First-principles data

Within GGA-PBEsol, tetragonal YScGa$_{2}$N$_{4}$ in P4/mmm, #123 is found to have a bulk elastic modulus of 185 GPa.

Within LDA, monoclinic CsTlIn$_{2}$Cl$_{4}$ in P2/m, #10 (remark: doubtful) is found to have a hole effective mass (harmonic mean over directions) of 1.301 m0.

Within GGA-PBEsol, cubic AcSCl in F$\bar{4}$3m, #216 (-0.5% biaxial strain in the (111) plane) (remark: without LO-TO splitting) is found to have a maximum zone-center phonon frequency (no LO-TO splitting) of 225 cm^-1.

NiAs-type magnesium telluride (+1.5% shear strain between [1-100] and [11-20]) was studied in r2SCAN+D3(BJ)-ATM, where its wavenumber of the lowest-lying optical phonon at the Brillouin zone centre (negative if imaginary) equals 95.06 cm^-1, its direction-averaged optical dielectric constant equals 7.596 and its static refractive index n(0) averaged over directions equals 2.756.

MgH4O2Br2 in C2/m was studied in r²SCAN, where its formation enthalpy equals -1.4 eV per atom.

Within GGA-PBEsol, tetragonal NbNiSi in P4/nmm, #129 is found to have an electronic DOS in a window of about ±0.2 eV centered on the Fermi energy of 0.802 states/eV per atom, a VRH shear modulus G of 112.4 GPa, an E$_{Hill}$ of 287.8 GPa, an elastic stiffness constant C$_{11}$ of 321.0 GPa, an elastic stiffness constant C$_{12}$ of 169.8 GPa and an elastic stiffness constant C$_{13}$ of 152.6 GPa.

rhombohedral MgCd$_{2}$CuO$_{4}$ in R3m, #160 was studied in HSE, where its magnetic moment per atom equals 0.1 μB per atom.

brookite TiO2 in Pbca (+4.5% shear strain between [100] and [001]) was studied in GFN1-xTB (tight binding), where its E$_{strain}$ equals 4.087 meV per atom and its shear stress equals 3.007 GPa.

rhombohedral GaAl$_{6}$N$_{3}$As$_{4}$ in R3m, #160 was studied in HSE (remark: doubtful: it includes the strain energy of another functional's geometry), where its formation enthalpy equals -0.4 eV per atom.

Within r2SCAN+D3(BJ)-ATM, orthorhombic yttrium indate is found to have a wavenumber of the lowest-lying optical phonon at the Brillouin zone centre (negative if imaginary) of 42.36 cm^-1, a direction-averaged optical dielectric constant of 4.216 and a static refractive index n(0) averaged over directions of 2.053.

K2Na2SSe in P4mm was studied in HSE06+BSE, where its median of the optical transition energies equals 4.811 eV.

tetragonal Cs$_{2}$BiOF$_{5}$ in I4mm, #107 was studied in r²SCAN (remark: doubtful: two programs disagree under PBEsol), where its c equals 9.610 angstrom.

Within GGA-PBEsol, monoclinic Ni$_{2}$PtB$_{3}$ in C2/m, #12 is found to have a theoretical band gap of 0.0 eV.

Within r²SCAN, tetragonal AgCuMnSiTe$_{4}$ in I$\bar{4}$, #82 is found to have a magnetic moment per atom of 0.6 μB per atom.

Within GGA-PBEsol, zinc-blende cadmium(II) sulfide in F$\bar{4}$3m, #216 is found to have a mean phonon thermal conductivity κ$_{ph}$ at a temperature of 300 K of 15.71 W/(m·K) and an average lattice thermal conductivity of the isotopically pure crystal at 300 K of 16.61 W/(m·K). Measurements on CdS (P63mc) find a thermal conductivity of 20 W/(m K) (283 K, handbook value).

Within GGA-PBEsol, monoclinic Li$_{2}$CuVS$_{3}$Se in Cm, #8 is found to have a VRH shear modulus G of 8.34 GPa, an E$_{Hill}$ of 21.63 GPa, a highest Γ-point phonon frequency of the simulation cell of 493.7 cm^-1, an energy of mixing ΔE$_{mix}$ (reference states: Cu$_{3}$VS$_{3}$Se and Li$_{3}$VS$_{3}$Se, both in space group R3m) of -4.264 meV per atom, a ν$_{VRH}$ of 0.297 and a longitudinal sound velocity v$_{l}$ (polycrystalline) of 3.287 km s⁻¹.

Within SevenNet-l3i5 (machine-learned potential), AlN in F-43m (+1% biaxial strain in the (001) plane) is found to have an E$_{strain}$ of 1.667 meV per atom and a mean in-plane stress (negative in compression) of 2.472 GPa.

Na2TlInBr4 in P2/m (-3% uniaxial strain along [100]) was studied in LDA, where its theoretical smallest valence-to-conduction band gap at the same k-point equals 2.401 eV.

ZrAuIn in F-43m (-1.5% biaxial strain in the (111) plane) was studied in vdW-DF3-opt2, where its E$_{strain}$ equals 6.962 meV per atom and its mean in-plane stress (negative in compression) equals -3.300 GPa.

Within LDA, tetragonal Bi$_{2}$OS$_{2}$ in P4/nmm, #129 (+2.25% shear strain between [001] and [100]) is found to have a theoretical smallest valence-to-conduction band gap at the same k-point of 0.740 eV. In the lab, Bi2OS2 (P4/nmm) shows an optical gap of 0.99 eV (from a Tauc plot that assumes a direct transition, at an unstated temperature, by diffuse reflectance, on a powder).

Within LDA, orthorhombic Mg$_{2}$AsN$_{3}$ in Cmc2$_{1}$, #36 is found to have a transverse sound velocity v$_{t}$ of the polycrystalline aggregate of 4.335 km s⁻¹ and a Debye temperature from elastic constants of 632.9 K.

Within BEEF-vdW, tetragonal V$_{2}$Se in P4/nmm, #129 is found to have an average volume per atom of 16 A^3/atom.

ZnSe (zinc(II) selenide) (-1.5% uniaxial strain along [001]) was studied in SOGGA, where its wavenumber of the lowest-lying optical phonon at the Brillouin zone centre (negative if imaginary) equals 213.6 cm^-1.

Within rev-vdW-DF2, BaSr2NiO4 in C2/c (at 7.5 GPa) is found to have a magnetic moment per atom of 0.2 μB per atom.